DFT results

At the HSE06 level, MgHgO2 (R-3m) shows a calculated minimum direct band gap of 3.68 eV.

At the r2SCAN level, Ba2Hf7O16 (R-3, no. 148) shows a calculated minimum direct band gap of 4.82 eV.

According to r2SCAN+rVV10, ilmenite-type TlSbO3 has a calculated minimum direct band gap of 2.96 eV.

According to HSE06, PbBiSe2F (P4/nmm, no. 129) has a calculated minimum direct band gap of 1.21 eV and a calculated Eg (with SOC) of 0.53 eV.

According to HSE06, NaSbF6 (Fm-3m, no. 225) has a calculated minimum direct band gap of 7.74 eV and a calculated Eg (with SOC) of 7.74 eV.

At the r2SCAN level, BiGaTeO6 (P321, no. 150) shows a calculated minimum direct band gap of 2.77 eV. In the lab, BiGaTeO6 (P312) shows a band gap of 3.49 eV (298 K, UV-vis diffuse reflectance).

At the HSE06 level, CsScS2 (P63/mmc, no. 194) shows a calculated minimum direct band gap of 3.58 eV and a calculated Eg (with SOC) of 2.65 eV.

At the HSE06 level, KTP-type RbSnO(AsO4) shows a calculated minimum direct band gap of 4.21 eV and a calculated Eg (with SOC) of 4.21 eV.

At the HSE06 level, CdGa2Se2 (R-3m) shows a calculated minimum direct band gap of 0.89 eV.

At the HSE06 level, CdIn4As4Se (Pmn21, no. 31) shows a calculated minimum direct band gap of 0.45 eV and a calculated Eg (with SOC) of 0.36 eV.

According to HSE06, BaSrCaSeO6 (F-43m, no. 216) has a calculated minimum direct band gap of 4.48 eV.

At the HSE06 level, SrIn2Se2S2 (Cccm) shows a calculated minimum direct band gap of 2.98 eV and a calculated Eg (with SOC) of 2.89 eV.

According to HSE06, SbSiTe3 (R-3, no. 148) has a calculated minimum direct band gap of 0.93 eV and a calculated Eg (with SOC) of 0.67 eV. Measurements on it find a band gap of 0.6 eV (powder, optical absorption edge).

According to HSE06, Tb7CoI12 (R-3, no. 148) (remark: 4f levels left out) has a calculated minimum direct band gap of 0.78 eV and a calculated Eg (with SOC) of 0.72 eV.

At the HSE06 level, ordered ZnTe0.75S0.25 (Pmm2, no. 25) shows a calculated minimum direct band gap of 1.93 eV.

At the HSE06 level, Zn4Si2O7(OH)2·H2O (Imm2) shows a calculated minimum direct band gap of 5.45 eV.